Computed values

With DFT (PBE), we obtain for wurtzite indium monophosphide a volume of 26 Å³ per atom. Experimentally, InP (F-43m) has a volume of 25.27 Å³/atom (diffraction). Calculations on orthorhombic ordered InP0.25As0.25Sb0.5 (space group Ama2) with SevenNet-0 (machine-learned potential) yield a formation energy of -0.1 eV per atom. Calculations on AlGa2PAs2 (space group Imm2) with GFN1-xTB (tight binding) yield a shear modulus (Hill average) of 32.14 GPa, a Young's modulus (Hill average) of 81.63 GPa, a Poisson's ratio (Hill average) of 0.270, a Vickers hardness (empirical estimate) of 4.853 GPa, a longitudinal speed of sound in a polycrystal of 4.912 km/s and a transverse speed of sound in a polycrystal of 2.757 km/s. Calculations on CdMnSe2 (space group Cm) (+1.6% biaxial strain in the (010) plane, other dimensions held) with DFT (PBEsol) yield a hole mass (harmonic mean over directions) of 0.994 m_e, a largest spin moment on one atom of 4.181 μB, an energy relative to the unstrained cell of 4.369 meV/atom and a mean in-plane stress, positive in tension of 1.701 GPa. With DFT (PBEsol), we obtain for B-phase vanadium(IV) oxide a volume of 11 Å³ per atom. In the lab, it shows a volume of 11.42 Å³/atom (diffraction). Calculations on monoclinic ordered Mg0.25Zn0.75S (space group Cm) with HSE06@PBE yield a calculated smallest direct gap of 3.364 eV. Experimentally, Mg0.25Zn0.75S (alloy, P63mc) has a band gap of 3.95 eV (film, 300 K, optical transmission). Calculations on an ultrathin sheet of ordered Hf0.5Ti0.5SeTe with DFT (PBEsol) (remark: doubtful) yield a work function of 4.9 eV. With SCAN, we obtain for rhombohedral Ge7 Si6 Sn1 (space group R3) (biaxial ε∥ = +0.8%, (0001) plane) (remark: doubtful: the result may have an error that comes from the set-up or the analysis) a hole mass (harmonic mean over directions) of 0.147 m_e.